carbon disulfide (Pnma), 0.5 GPa | rVV10 | lowest optical-branch frequency at the BZ center (negative for an imaginary mode): 28.63 cm-1
TiNi2Ga (P4/mmm), ε_biax = +0.8% in the (001) plane | MS1 | volume: 12.7 A^3/atom; vs experiment: unstrained TiNi2Ga (Fm-3m): volume = 12.71 Å³/atom (diffraction)